{"compound": "Ti4InAlO2 (titanium indium aluminum oxide)", "space_group": "#187", "system": "(10-10) in-plane biaxial strain of +1.6%", "method": "r2SCAN", "density of states within about 0.2 eV of the Fermi level [states/eV per atom]": 0.643}
{"compound": "MgZn3O4 (magnesium zinc oxide)", "space_group": "#156", "system": "(0001) in-plane biaxial strain of -2%", "method": "rSCAN", "theoretical band gap [eV]": 1.70, "lab value": "MgZn3O4 (alloy, P63mc): band gap 3.83 eV (film, optical absorption)"}
{"compound": "Pb3S2Se", "space_group": "#156", "method": "LDA", "hole mass (harmonic mean over directions) [m_e]": 0.599}
{"compound": "Sn2GeSi", "space_group": "#160", "system": "at p = 1.5 GPa", "method": "PBEsol0", "theoretical smallest direct gap [eV]": 1.188}
{"compound": "perovskite caesium cadmium fluoride", "system": "biaxially strained by +3% in the (111) plane, cell otherwise fixed", "method": "PBEsol", "energy relative to the unstrained cell [meV/atom]": 11.75, "mean in-plane stress, positive in tension [GPa]": 3.656}
{"compound": "carborundum", "space_group": "#51", "method": "r2SCAN", "formation energy [eV per atom]": 0.54, "lab value": "SiC (phase not stated): formation enthalpy -65.3 kJ/mol (298 K)"}
{"compound": "PdNiGe (palladium nickel germanide)", "space_group": "#156", "system": "(0001) in-plane biaxial strain of -1.6%", "method": "AM05", "density of states within about 0.2 eV of the Fermi level [states/eV per atom]": 0.450}
{"compound": "titanium orthosilicate", "space_group": "#216", "method": "PBE+U", "volume [Å³ per atom]": 21.0}
{"compound": "NaLaHf2O6 (sodium lanthanum hafnium oxide)", "space_group": "#123", "method": "PBEsol+U", "remark": "doubtful", "mean electron effective mass [electron masses]": 0.60}
{"compound": "SnSSe", "system": "two-dimensional crystal, lattice parameters set to WSSe values", "method": "PET-MAD-S 1.6 (machine-learned potential)", "lowest optical phonon at the zone centre (negative if imaginary) [cm⁻¹]": 62.53}
{"compound": "K4Br3Cl", "space_group": "Im-3m", "method": "LDA", "mean electron effective mass [electron masses]": 0.33}
{"compound": "CsHgBr3 (cesium mercury bromide)", "space_group": "#186", "method": "PBE+D3(BJ)", "theoretical band gap [eV]": 1.68, "lab value": "CsHgBr3 (trigonal noncentrosymmetric, P32): band gap 3.0 eV (powder, UV-vis diffuse reflectance)"}
{"compound": "SnSiO4", "space_group": "#65", "system": "(001) in-plane biaxial strain of -3%", "method": "PBE", "theoretical smallest direct gap [eV]": 2.316}
{"compound": "LiPbTiH6 (lithium lead titanium hydride)", "space_group": "#216", "method": "PET-OMat-S (machine-learned potential)", "remark": "without LO-TO splitting", "highest zone-center phonon frequency [cm⁻¹]": 1562}
{"compound": "Ge2Al2Te5", "space_group": "P-3m1", "system": "at 1 GPa", "method": "LDA", "remark": "doubtful", "density of states within about 0.2 eV of the Fermi level [states/eV per atom]": 0.148}
{"compound": "intermetallic Ce3Sn", "space_group": "#221", "method": "LDA", "density of states within about 0.2 eV of the Fermi level [states/eV per atom]": 3.282, "mean Fermi velocity [10⁵ m/s]": 1.328, "spin polarisation near the Fermi level [%]": 23.25, "largest spin moment on one atom [μB]": 0.368}
{"compound": "La2ScTiO6 (lanthanum scandium titanium oxide)", "space_group": "#225", "method": "AM05", "theoretical band gap [eV]": 0.00}
{"compound": "In2GaAlO6 (indium gallium aluminum oxide)", "space_group": "#8", "system": "biaxially strained by +2% in the (001) plane, cell otherwise fixed", "method": "PBEsol", "hole mass (harmonic mean over directions) [m_e]": 3.175, "energy relative to the unstrained cell [meV/atom]": 8.728, "mean in-plane stress, positive in tension [GPa]": 6.082}
{"compound": "ZB indium monophosphide", "system": "(001) in-plane biaxial strain of +2%", "method": "PET-OMat-S+D3(BJ) (machine-learned potential)", "lowest optical phonon at the zone centre (negative if imaginary) [cm⁻¹]": 286.6}
{"compound": "ferroelectric lithium metatantalate", "space_group": "#161", "system": "(0001) in-plane biaxial strain of +0.5%", "method": "PBE", "lattice constant a [Å]": 5.219, "lattice constant c [Å]": 13.88, "density [g/cm³]": 7.175, "mean distance to the nearest neighbour [Å]": 1.960, "shortest distance from Li to its first shell of neighbours [Å]": 2.079, "longest distance from Li to its first shell of neighbours [Å]": 2.320, "lab value": "unstrained LiTaO3 (R3c): density 7.454 g/cm³; unstrained LiTaO3 (rhombohedral, R3c): a = 5.153, c = 13.755 Å"}
{"compound": "tetragonal Nb4N3", "method": "PET-OMat-S (machine-learned potential)", "volume [Å³ per atom]": 12.2}
{"compound": "intermetallic LaCaBi", "space_group": "#139", "method": "AM05", "density of states within about 0.2 eV of the Fermi level [states/eV per atom]": 0.854}
{"compound": "Al4GaP4Sb", "space_group": "#8", "system": "(001) in-plane biaxial strain of -3%", "method": "PBE", "volume [Å³ per atom]": 21.7}
{"compound": "wurtzite zinc monoselenide", "system": "(0001) in-plane biaxial strain of -0.75%", "method": "HSE06@PBE", "theoretical band gap [eV]": 2.42, "lab value": "ZnSe (P63mc): band gap 2.87 eV (at 15 K, by transmission spectroscopy, on a single crystal)"}
{"compound": "MgHgSe10 (magnesium mercury selenide)", "space_group": "#12", "method": "PBEsol", "lattice constant a [Å]": 9.790, "lattice constant b [Å]": 7.320, "lattice constant c [Å]": 8.455, "density [g/cm³]": 5.766, "mean distance to the nearest neighbour [Å]": 2.509, "β of the conventional cell [°]": 105.3}
{"compound": "tetragonal zirconium(IV) oxide", "method": "PET-OMAD-S+D3(BJ) (machine-learned potential)", "volume [Å³ per atom]": 10.9, "lab value": "volume 11.13 Å³/atom (diffraction)"}
{"compound": "GeSb2S2Te2", "space_group": "#166", "method": "rev-vdW-DF2", "lattice constant a [Å]": 4.066, "lattice constant c [Å]": 37.87, "density [g/cm³]": 5.840, "mean distance to the nearest neighbour [Å]": 2.861}
{"compound": "SnSi2Ge3", "space_group": "#8", "system": "Cm atomic arrangement with 44% mixed pairs", "method": "GFN1-xTB (tight binding)", "volume [Å³ per atom]": 24.5}
{"compound": "dipotassium monosulfide", "space_group": "#194", "method": "HSE06", "theoretical band gap [eV]": 3.29}
{"compound": "SbNbSe4", "space_group": "Cmmm", "method": "PET-OMAD-S (machine-learned potential)", "remark": "without LO-TO splitting", "highest zone-center phonon frequency [cm⁻¹]": 225}
{"compound": "Ge3Si3N8", "space_group": "#6", "system": "biaxially strained by +1.6% in the (010) plane, cell otherwise fixed", "method": "PBEsol", "mean distance to the nearest neighbour [Å]": 1.788, "shortest distance from Ge to its first shell of neighbours [Å]": 1.813, "longest distance from Ge to its first shell of neighbours [Å]": 1.877}
{"compound": "GeS", "system": "sheet", "method": "PBEsol", "ionization potential [eV]": 4.42}